Simulation summary

GGA-PBEsol gives Cs2TlVSe4 (I-42m) (at 0.5 GPa) a V/N of 33.1 Å3/atom.

HSE gives Ga2In2AsSbP2 (#6) (under an applied pressure of 2 GPa) (remark: without LO-TO splitting) a highest optical phonon frequency at Γ of 373 cm-1.

r2SCAN+rVV10 gives Ni2SiO4 (Fd-3m) (+0.8% biaxial strain in the (110) plane) a highest spin magnetic moment among all atomic sites of 1.683 μ_B, an E(ε) − E(0) of 1.447 meV per atom and an average in-plane stress (tensile positive) of 3.123 GPa. Measurements on unstrained Ni2SiO4 (Pnma) find an ordered moment of 2.03 μB (for Ni, 2 K, neutron powder diffraction).

GGA-PBEsol predicts that HfMg2O4 (#12) has an ω_max(Γ) of the simulation cell of 717.0 cm-1.

r²SCAN gives Hf2Ti4CN5 (P3m1) an a of 3.088 Å, a lattice constant c of 15.03 Å, a crystallographic density Dx of 8.433 g/cm3 and a mean nearest-neighbour (NN) spacing of 2.165 Å.

HSE predicts that Ga2InAs3 (#21) has a theoretical bandgap energy of 0.84 eV.

GGA-PBEsol gives PtMg2 (#15) a bulk modulus K of 93 GPa.

rVV10 gives SnBeSe2 (P63mc) (remark: without LO-TO splitting) a highest optical phonon frequency at Γ of 434 cm-1.